Computed values

compound & space group & case & expt. & method & remark & result \\
\hline
monoclinic GeHfNiSi & Pm & - & - & PET-OMat-S (machine-learned potential) & - & energy of mixing ΔE_mix (reference states: HfNiSi2 and HfNiGe2, both in space group Cmcm) 26.12 meV atom⁻¹ \\
tetragonal Cs2F5OSb & I4mm & cesium-site rubidium, 1 in every 8 substituted & - & hybrid DFT (HSE06) & - & calculated widest DOS gap near the Fermi level E_F 5.138 eV; calculated energy of the lowest unoccupied state relative to the highest occupied state 5.138 eV \\
tetragonal Mo3Ni2Ru3 & P4mm & - & - & DFT (r2SCAN) & - & unit-cell parameter a 3.772 Å; lattice constant c 7.634 Å; mass density 10.83 g/cm3; mean nearest-neighbor separation 2.598 Å; mean Mo–neighbor distance (12 nearest neighbors) 2.709 Å \\
Nb14MoRh & P4/mmm & Zr substituting for Nb (site 1 of 5), 1 in 28 & - & PET-OMAD-S (machine-learned potential) & - & substitutional energy 0.37 eV \\
hexagonal Pd2Sn3 & P63/mmc & palladium-site indium, 1 in every 12 substituted & - & DFT-PBEsol & - & D(E) averaged from about 0.4 eV below to about 0.4 eV above E_F 0.382 states/eV per atom \\
TiPt3Ag2 & P2/m & - & - & DFT-PBEsol & - & D(E) averaged from about 0.4 eV below to about 0.4 eV above E_F 0.448 states/eV per atom \\
rhombohedral GeMn3Ta2 & R-3m & neutral germanium vacancy defect, 24-atom supercell, referenced to the pure elements & - & r2SCAN+rVV10 & - & formation enthalpy 3.88 eV \\
monoclinic Mo3Se7TeV & Cm & - & - & HSE06+D3(BJ) & - & calculated band gap 0.00 eV \\
AsPdRh & - & slab model of the (100) surface, approximately 8 Å thick, indexed in the ordered unit cell, with Ir on the outermost Rh sites & - & v2-sregTM & - & E_vac − E_F 4.92 eV \\
trigonal Mo2Ta & P-3m1 & neutral molybdenum vacancy defect (next to 8 Mo), supercell of 36 atoms, under molybdenum-rich conditions & - & hybrid DFT (HSE06) & doubtful: it includes the strain energy of another functional's geometry & formation enthalpy 5.37 eV \\
Hf5In2 & - & slab model of the (100) surface, t_film ≈ 13 Å, surface ∥ parent {211}_cubic & - & DFT-PBEsol & - & unit-cell parameter a 3.102 Å; length of lattice vector b 7.642 Å; mean nearest-neighbor separation 2.989 Å; distance between the outermost atomic planes 11.28 Å \\
(001) orthorhombic CuPtSb surface & Cmce & thickness t = 6.4 Å & - & DFT-PBEsol & - & E_vac − E_F 4.67 eV \\
(110) monoclinic La3NSeTe surface & P21/m & thickness t = 7.6 Å & - & HSE03 & - & D(E) averaged from about 0.2 eV below to about 0.2 eV above E_F 0.368 states/eV per atom \\
Mg2ZnGa9 & P4/mmm & - & - & DFT-PBEsol & - & unit-cell parameter a 4.121 Å; lattice constant c 12.33 Å \\
(100) orthorhombic TaTi3W4 surface & Cmm2 & thickness t = 4.7 Å & - & optB88-vdW & - & D(E) averaged from about 0.2 eV below to about 0.2 eV above E_F 1.222 states/eV per atom \\
Ta5Nb4Pd & P4/mmm & (110) surface, 9.3 Å film & - & DFT (r2SCAN) & - & E_vac − E_F 4.63 eV \\
PtSbAs & P21/c & (010) surface, 9.4 Å film & - & DFT (r2SCAN) & - & mean nearest-neighbor separation 2.521 Å; vertical distance between the film's topmost and bottommost nuclei 8.008 Å; closest atom–atom distance 2.421 Å \\
TaWS2Se2 & Cm & sheet, 1 layer & - & DFT (LDA) & - & D(E) averaged from about 0.2 eV below to about 0.2 eV above E_F 0.513 states/eV per atom \\
Ruddlesden-Popper O4Sr2Ti & - & strontium-site barium, 1 in every 10 substituted & undoped O4Sr2Ti (I4/mmm): band gap = 3.25 eV (powder, photoelectrochemical photocurrent spectrum) & AM05 & - & calculated widest DOS gap near the Fermi level E_F 1.982 eV; calculated energy of the lowest unoccupied state relative to the highest occupied state 1.982 eV \\
tetragonal Ag2HgSnTe4 & I-42m & mercury-site indium, 1 in every 4 substituted & - & DFT-PBEsol & doubtful & substitutional energy -0.31 eV \\
hexagonal Nb3S4 & P63/m & niobium-site tin, 1 in every 12 substituted & - & optB88-vdW & - & D(E) averaged from about 0.4 eV below to about 0.4 eV above E_F 0.404 states/eV per atom \\
tetragonal Ti2ZnZr3 & P4/mmm & - & - & DFT-PBEsol & without LO-TO splitting & maximum zone-center phonon frequency (no LO-TO splitting) 230 cm-1 \\
triclinic Fe4SSb4Se3 & P1 & - & - & DFT-PBEsol & doubtful & direction-averaged hole mass m_h (harmonic mean) 0.826 mₑ \\
(001) orthorhombic Nb2Sn3 surface & Cmce & thickness t = 10.6 Å & - & DFT (r2SCAN) & - & mean nearest-neighbor separation 2.802 Å; vertical distance between the film's topmost and bottommost nuclei 10.25 Å; closest atom–atom distance 2.589 Å \\